- Hf2BeAl3 [P63/mmc]: DFT-r2SCAN bulk modulus 128 GPa
- MoAl5 [R-3c]: DFT-r2SCAN bulk modulus 132 GPa
- CaPb [No. 63]: DFT-r2SCAN bulk modulus 36 GPa
- ReFeSi [No. 63]: DFT-r2SCAN bulk modulus 283 GPa
- CaPrCoO<sub>4</sub> [No. 107]: r2SCAN+U bulk modulus 175 GPa
- CrRu2O6 [P42/mnm]: r2SCAN+U bulk modulus 243 GPa
- PON [Pmn21]: DFT-r2SCAN bulk modulus 92 GPa; vs measured: PON (cristobalite-type, I-42d): bulk modulus 80 GPa (298 K, rough Birch-Murnaghan fit to all P-V data, including above the 12-20 GPa transition, synchrotron X-ray diffraction compression)
- EuB<sub>3</sub>C<sub>3</sub> [No. 223]: DFT-PBE bulk modulus 236 GPa
- MnNi<sub>6</sub>Al [No. 225]: DFT-r2SCAN bulk modulus 193 GPa
- BaFeS<sub>2</sub> [No. 15]: r2SCAN+rVV10 bulk modulus 48 GPa
- LiNi<sub>4</sub>ZnGe<sub>2</sub> [No. 123]: DFT-r2SCAN bulk modulus 158 GPa
- TaIrSi [No. 62]: DFT-PBE bulk modulus 259 GPa
- RbB<sub>3</sub>O<sub>5</sub> (rubidium triborate) [No. 19], spin-unpolarized: r2SCAN+rVV10 bulk modulus 29 GPa
- CsAlTi<sub>2</sub>O<sub>6</sub> [No. 2]: r2SCAN+rVV10 bulk modulus 83 GPa
- YGeNbO<sub>6</sub> [No. 149]: DFT-r2SCAN bulk modulus 170 GPa
- titanium dioxide-II [No. 60]: r2SCAN+U bulk modulus 231 GPa; vs measured: bulk modulus 206 GPa (quasi-hydrostatic compression in a laser-heated diamond anvil cell)